Computed values

Al2Ge2S7 (space group Imm2) was studied in DFT-HSE06, where its calculated smallest direct band-gap energy E_g,dir equals 2.55 eV and its calculated fundamental gap including spin–orbit effects equals 2.51 eV. When Bi2O2(TeO3) (Aem2) is measured, the band gap is 3.21 eV. Within DFT-HSE06, Bi2O2(TeO3) (space group Cm) is found to have a calculated smallest direct band-gap energy E_g,dir of 3.71 eV. Experimentally, K2Mg2(SO4)3 (P213) has a density of 2.83 g/cm³ (langbeinite). sulfate of potash magnesia (space group P2_13) was studied in DFT-HSE06, where its calculated smallest direct band-gap energy E_g,dir equals 7.62 eV, its density equals 2.77 g/cm3 and its energy relative to competing phases equals -31 meV atom⁻¹. In the lab, BaAg2GeS4 (I-42m) shows a density of 4.93 g/cm³ (tetragonal, calculated from X-ray cell). BaAg2GeS4 (space group I-42m) was studied in DFT-HSE06, where its calculated smallest direct band-gap energy E_g,dir equals 2.23 eV, its density equals 4.81 g/cm3 and its energy relative to competing phases equals -44 meV atom⁻¹. Within DFT-HSE06, ZrCl2 (space group P63/mmc) is found to have a calculated smallest direct band-gap energy E_g,dir of 2.06 eV. Experiment gives BN (hexagonal (layered), P63/mmc) a smallest direct gap of 6.42 eV (film, 300 K, photocurrent excitation spectroscopy). BN (space group Imm2) was studied in DFT-r2SCAN, where its calculated smallest direct band-gap energy E_g,dir equals 2.35 eV. Experimentally, Bi4Ti3O12 (Aea2) has a band gap of 3.33 eV (orthorhombic layered perovskite (Aurivillius), powder, UV-vis diffuse reflectance spectroscopy) and a density of 7.85 g/cm³ (orthorhombic). Within r²SCANh, orthorhombic bismuth titanate (space group Aea2) is found to have a calculated smallest direct band-gap energy E_g,dir of 3.85 eV, a calculated fundamental gap including spin–orbit effects of 3.43 eV, a density of 7.99 g/cm3 and an energy relative to competing phases of -13 meV atom⁻¹. Within DFT-HSE06, Te4S (space group C2) is found to have a calculated smallest direct band-gap energy E_g,dir of 0.98 eV.